Simulation summary

[DFT-LDA] AlCuAgPt (Pmmm, #47), +1.5% shear deformation between [010] and [100]: calculated band gap = 0.00 eV
[PBEsol+DMFT] L21 AlNi2Cr: calculated band gap = 0.00 eV
[DFT (PBEsol)] Ga2Au2Pd3 (C2/m, #12), under uniaxial strain of -3% in the [001] direction, other dimensions fixed: calculated band gap = 0.00 eV
[HSE06 hybrid DFT] CsHSe (P21/m, #11): calculated band gap = 3.67 eV
[GW (G0W0@PBEsol)] Zn2MgO3 (I-4m2, #119), biaxial ε∥ = +1%, (110) plane: calculated band gap = 2.92 eV [experimental value: Zn2MgO3 (alloy, P63mc): band gap = 3.99 eV (film, optical transmission)]
[HSE06 hybrid DFT] ordered Mg0.25Cd0.25Hg0.5Se (R3m, #160), ordering with R3m symmetry, 10% of pairs unlike: calculated band gap = 0.61 eV
[r2SCAN meta-GGA] LaCo (P63/mmc), -1% biaxial strain in the (0001) plane: calculated band gap = 0.00 eV
[r2SCAN meta-GGA] Bi4Pt4Zr2Hf (I-42m, #121), +1.12% shear deformation between [100] and [001]: calculated band gap = 0.34 eV
[DFT-LDA] FeRh5 (P4/mmm, #123), under 15 GPa (remark: not the ground state): calculated band gap = 0.00 eV
[TASK] K2O (R-3m, #166), using the Tl2O cell parameters: calculated band gap = 2.06 eV
[WC] AgYSe2 (R-3m, #166), using the ScAgSe2 cell parameters: calculated band gap = 0.98 eV
[r2SCAN+SOC] Al2Zr (P6222, #180), using the ZrSi2 cell parameters: calculated band gap = 0.00 eV [experimental value: unstrained Al2Zr (P63/mmc): band gap = 0 eV (a metal, no gap)]
[HSE06+D3(BJ)] C4H11NO2Te (Pmn21, #31): calculated band gap = 4.05 eV
[HSE06 hybrid DFT] Sn3U (P4/mmm, #123), ε_biax = +4.5% in the (110) plane, all other strains zero: calculated band gap = 0.00 eV [experimental value: unstrained Sn3U (Pm-3m): band gap = 0 eV (a metal, no gap)]
[r2SCAN-L] K2AlGaSe4 (C2), C2 order with 33% unlike pairs: calculated band gap = 2.86 eV
[rMS-RPBEl] WO2 (I41/amd, #141): calculated band gap = 0.00 eV
[PBEsol+DMFT] Co7Ge (Fm-3m): calculated band gap = 0.00 eV
[HSE06 hybrid DFT] HfGa2MgO6 (R3, #146), under uniaxial strain of +3% in the [0001] direction: calculated band gap = 5.17 eV
[DFT-LDA] MgTa2O6 (P42/mnm), -3% biaxial strain in the (001) plane: calculated band gap = 3.00 eV [experimental value: MgTa2O6 (P42/mnm): optical gap = 4.28 eV (at an unstated temperature, from the absorption edge in transmission, on a single crystal)]
[LAK] PbHgNaSb (F-43m, #216): calculated band gap = 0.33 eV
[HSEsol] FeTaTe2 (P3m1, #156), parallel magnetic moments: calculated band gap = 0.00 eV
[r2SCAN+SOC] Mo2V3Nb2 (R-3m, #166): calculated band gap = 0.00 eV
[HSE06 hybrid DFT] LuIn3C3 (P63/mmc): calculated band gap = 0.99 eV
[HSE06 hybrid DFT] MoSc6O12 (R-3, #148): calculated band gap = 3.77 eV
[HSE06 hybrid DFT] MgSc2O (R-3m): calculated band gap = 0.00 eV
[HSE06 hybrid DFT] CdPb4S4Se (R3m, #160), using the Pb4GeS4Se cell parameters: calculated band gap = 0.98 eV
[HSE06 hybrid DFT] Ba2SiOSe3 (P21/m, #11): calculated band gap = 3.43 eV
[DD-PBE0] Mg3Sb2O8 (Cmce): calculated band gap = 4.30 eV
[HSE06 hybrid DFT] ordered Sr0.5Ca0.5AuSi (P-3m1, #164): calculated band gap = 0.00 eV
[MS2] Ag4YBa (F-43m, #216), using the BaYPt4 cell parameters: calculated band gap = 0.00 eV
[HSE06+D3] Zr2Sn3SSe9 (P3m1, #156), under uniaxial strain of +3% in the [11-20] direction: calculated band gap = 0.90 eV
[SCAN+rVV10] pavonite (Bi3AgS5): calculated band gap = 0.61 eV [experimental value: band gap = 0.6 eV (polycrystal, 295 K, diffuse reflectance absorption edge)]